First-principles data

Crystal, Space group, System, Functional, Remark, Result, expt.
monoclinic Sc2Te2S, #15, -, DFT-LDA, -, density of states within about 0.4 eV of the Fermi energy 0.132 states/eV per atom, -
orthorhombic Ti2TaMo3, #65, +2% axial strain in the [100] direction, OFR2, -, V/N 15.9 Å3/atom, -
tetragonal ZrIrRhIn, #119, -, r2SCAN-L, -, V/N 17.3 Å3/atom, -
hexagonal SiGe, #187, -, HSE06 hybrid DFT, -, calculated minimum direct band gap 1.185 eV, -
trigonal SrCrF6, #149, constrained to the SrMoF6 lattice, DFT (PBEsol), -, maximum spin magnetic moment on a single atom 1.908 μB, -
cubic BaLu2S4, #227, -, MACE-MPA-0 (machine-learned potential), -, E_form -1.99 eV per atom, -
I8Br3Cl, P1, -, rVV10, -, m_h* (harmonic average over directions) 1.762 m_e; polycrystalline shear modulus in the Voigt-Reuss-Hill approximation 4.60 GPa; Young's modulus E in the Hill approximation 12.22 GPa; frequency of the highest optical mode at Γ in the computed cell 205.8 cm^-1; I2Br–I2Cl mixing energy (P1 endmembers as reference) 3.243 meV/atom; Poisson's ratio (Voigt–Reuss–Hill average) 0.327, -
MgSc2Pd3, P4/mmm, at 10 GPa, MS-PBEl, doubtful, density of states within about 0.2 eV of the Fermi energy 0.449 states/eV per atom, -
hexagonal Ba2AgCuBi2, #187, -, DFT (PBEsol), without LO-TO splitting, highest-frequency Γ mode without LO–TO splitting 148 cm^-1, -
cubic NiCu2Al, #216, -, DFT (PBEsol), -, elastic stiffness coefficient c44 125.2 GPa; Poisson's ratio (Voigt–Reuss–Hill average) 0.387, -
Al5N2AsSb2, Cm, -, PET-MAD-S 1.6 (machine-learned potential), without LO-TO splitting, highest-frequency Γ mode without LO–TO splitting 655 cm^-1, -
CaAgTeI, R-3m, -, PET-OMat-S+D3(BJ) (machine-learned potential), -, V/N 31.4 Å3/atom, -
CsCl-type VRu, -, -, r2SCAN meta-GGA, -, V/N 13.3 Å3/atom, volume = 13.37 Å³/atom (diffraction)
rhombohedral Bi2ScAlO6, #148, -, PET-OMat-S (machine-learned potential), -, V/N 12.5 Å3/atom, -
monoclinic TaNbMoP3, #8, -, DFT (PBEsol), -, density of states within about 0.2 eV of the Fermi energy 0.379 states/eV per atom; polycrystalline shear modulus in the Voigt-Reuss-Hill approximation 134.0 GPa; Young's modulus E in the Hill approximation 333.0 GPa; intraband plasma frequency ω_p (isotropic average) 3.631 eV; direction-averaged resistivity scaling figure of merit (ρ_0λ) 17.52 10⁻¹⁶ Ω m²; Poisson's ratio (Voigt–Reuss–Hill average) 0.242, -
tetragonal Sr2HgP2, #139, -, PET-OMat-S (machine-learned potential), -, V/N 31.5 Å3/atom, -
Nb3CN2, Ima2, -, SevenNet-0 (machine-learned potential), -, V/N 12.0 Å3/atom, -
Cd5NiO6, C2/m, -, DFT (PBEsol), -, E_form -0.95 eV per atom, -
hexagonal AgCuAl2O4, #187, -, r2SCAN0, -, calculated bandgap 3.34 eV, -
monoclinic InGa3AsSb3, #8, -, DFT-LDA, -, density of states within about 0.2 eV of the Fermi energy 0.384 states/eV per atom, -
tetragonal Sr2BaIn, #99, -, SevenNet-0 (machine-learned potential), -, E_form -0.27 eV per atom, -
hexagonal ScAgO2, #194, at 8 GPa, r2SCAN meta-GGA, -, volume strain ε_V -5.283 %, -
hexagonal CrGa2, #191, -, RPA@PBEsol, doubtful: it includes the strain energy of another functional's geometry, E_form 0.14 eV per atom, -
Ag2CoSiO4, I-42m, -, HSE06 hybrid DFT, -, V/N 13.0 Å3/atom, -
tetragonal Zn3S2Se, #119, (100) plane strained biaxially by -1%, BLYP+D3(BJ), -, calculated bandgap 1.90 eV, -
orthorhombic Zr4PbGe, #74, -, r2SCAN meta-GGA, -, E_form -0.49 eV per atom, -
hexagonal Au3Pd2In, #187, -, AM05, -, V/N 16.8 Å3/atom, -
cubic VW, #227, (111) plane strained biaxially by +0.75%, PET-OMat-S (machine-learned potential), without LO-TO splitting, highest-frequency Γ mode without LO–TO splitting 279 cm^-1, -
GaB2NP2, P3m1, -, BLYP, -, calculated bandgap 1.01 eV, -
trigonal TiNi2Al3, #164, -, HSE06 hybrid DFT, -, density of states within about 0.2 eV of the Fermi energy 0.392 states/eV per atom, -
rhombohedral Pb3CdSe2Te2, #160, -, DFT (PBEsol), -, lowest optical phonon frequency at Γ (imaginary shown as negative) 39.91 cm^-1, -
LiNbO3-type zinc metatitanate, -, "uniaxial strain ∥ [0001]: -4.5%, transverse dimensions constant", r2SCAN+D3(BJ)-ATM, -, "lowest optical phonon frequency at Γ (imaginary shown as negative) 135.7 cm^-1; mean clamped-ion dielectric constant 5.693; n_avg (long-wavelength limit, mean over directions) 2.386; extraordinary minus ordinary refractive index -0.152", -